Calculated properties

[GGA-PBEsol] KSbF6 (potassium hexafluoroantimonate) (space group Fm-3m), +1.5% uniaxial strain along [001], other dimensions held: mean distance to the nearest neighbour = 1.996 Å, shortest distance from F to its first shell of neighbours = 1.907 Å, longest distance from F to its first shell of neighbours = 1.908 Å
[LDA] TaRuNi4 (space group F-43m): magnetic moment = 0.17 μB per atom
[PET-OMat-S (machine-learned potential)] Ag8Al2P (space group C2/m): bulk modulus = 81 GPa
[PET-MAD-S 1.6 (machine-learned potential)] ZrCu2Ga (space group P6_3/mmc): lowest optical phonon at the zone centre (negative if imaginary) = 108.9 cm⁻¹
[GGA-PBEsol] SrAuSeF (space group P4/nmm): formation energy = -1.92 eV per atom
[HSE] LaYSbBi (space group R3m), -1% uniaxial strain along [11-20]: volume = 32.9 Å³ per atom
[EAM (force field)] FeCo4Ni4 (space group I4/mmm): lowest optical phonon at the zone centre (negative if imaginary) = 168.1 cm⁻¹
[r²SCAN] CaInSn (space group P63/mmc): density of states within about 0.2 eV of the Fermi level = 0.342 states/eV per atom
[WC] Mg2PdAl (space group P4/mmm), -3.6% uniaxial strain along [100]: density of states within about 0.2 eV of the Fermi level = 0.335 states/eV per atom, mean Fermi velocity = 9.248 10⁵ m/s
[HLE16] half-Heusler TiNiGe, +1.6% uniaxial strain along [111]: electron effective mass = 0.80 electron masses
[GGA-PBEsol] LiZrRhSi (space group F-43m): bulk modulus = 156 GPa
[TM] LiO (lithium peroxide) (space group P6_3/mmc), started as wurtzite: density of states within about 0.2 eV of the Fermi level = 1.146 states/eV per atom, energy relative to the P63/mmc structure = 564.6 meV/atom
[HSE12s+SOC] Sc6Bi2SbTe3 (space group C2/m), -3% biaxial strain in the (001) plane: calculated band gap = 0.00 eV
[SevenNet-l3i5 (machine-learned potential)] YInCO (space group P63mc): elastic constant C44 = 38.21 GPa, Poisson's ratio (Hill average) = 0.304, longitudinal speed of sound in a polycrystal = 5.405 km/s, transverse speed of sound in a polycrystal = 2.869 km/s, elastic Debye temperature = 379.9 K
[rev-vdW-DF2] Pb2Sn6Se7S (space group Cm), -2% biaxial strain in the (010) plane: volume = 26.4 Å³ per atom
[r²SCAN] ZrTiIr4Cu2 (space group P4/mmm), at 6 GPa: volume = 14.1 Å³ per atom
[LDA] WSe2 (space group P-6m2): electron effective mass = 0.54 electron masses
[r²SCAN] BaSc4Ga5 (space group P4/mmm): formation energy = -0.57 eV per atom
[GGA-PBEsol] ordered InTe0.5S0.5 (space group Ima2), -1.2% biaxial strain in the (001) plane: energy relative to the unstrained cell = 1.549 meV/atom, mean in-plane stress, positive in tension = -0.739 GPa
[HSE] Ta4Ir5P5 (space group I-4), at 6 GPa: calculated smallest direct gap = 1.838 eV
[GGA-PBEsol] NiCN2 (nickel carbodiimide) (space group Cmcm): volume = 9.2 Å³ per atom; vs experiment: NiCN2 (P63/mmc): volume 9.98 Å³/atom (293 K, diffraction)
[r2SCAN+rVV10] NbV4Co (space group F-43m): volume = 13.9 Å³ per atom
[HSE] CaEuFe4Si4 (space group Cmmm), -1% biaxial strain in the (010) plane (remark: doubtful): volume = 16.9 Å³ per atom
[HSE12s] Ba2Pd3Bi3 (space group Immm): density of states within about 0.4 eV of the Fermi level = 0.277 states/eV per atom
[optPBE-vdW] Sn2TiO4 (space group P4_2/mbc), +4.5% biaxial strain in the (001) plane: calculated band gap = 1.27 eV; vs experiment: Sn2TiO4 (P42/mbc): optical gap 1.5 eV (roughly, the onset of the photovoltage, at an unstated temperature, by surface photovoltage spectroscopy, on a powder)
[PET-OMat-S (machine-learned potential)] Cu2P2O7 (copper pyrophosphate) (space group P2_1/c): shear modulus (Hill average) = 42.87 GPa, Young's modulus (Hill average) = 111.2 GPa, Poisson's ratio (Hill average) = 0.297, longitudinal speed of sound in a polycrystal = 6.079 km/s, transverse speed of sound in a polycrystal = 3.267 km/s, elastic Debye temperature = 483.7 K
[HSE] RhSnTe (space group P2_1/c), +1.5% biaxial strain in the (010) plane: lattice constant a = 6.776 Å, lattice constant b = 6.553 Å, lattice constant c = 6.868 Å, density = 8.560 g/cm³, mean distance to the nearest neighbour = 2.628 Å, shortest distance from Te to its first shell of neighbours = 2.679 Å
[LDA] Cd2SnMgO4 (space group Imm2) (remark: doubtful: it relaxed to a cell whose proportions differ from the given one's by over 8%): volume = 14.5 Å³ per atom
[rev-vdW-DF2] Ga4Te2SeS (space group R3m): formation energy = -0.49 eV per atom
[r2SCAN+D3(BJ)] Ti2ReSSe5 (space group Cm): density of states within about 0.2 eV of the Fermi level = 0.780 states/eV per atom
[LDA] SnInBiTe4, nanosheet (remark: doubtful): ionization energy = 5.33 eV
[HISS] La2Ni2O7 (space group Fd-3m): calculated smallest direct gap = 1.751 eV